Computed values

compound	symmetry	case	functional	computed band gap [eV]	experiment
digallium pentatelluride	No. 87	+1.12% shear, axes [001] and [100]	rMGGAC	1.9	Ga2Te5 (I4/m): smallest direct gap = 1.36 eV (film, optical absorption corrected for scattering)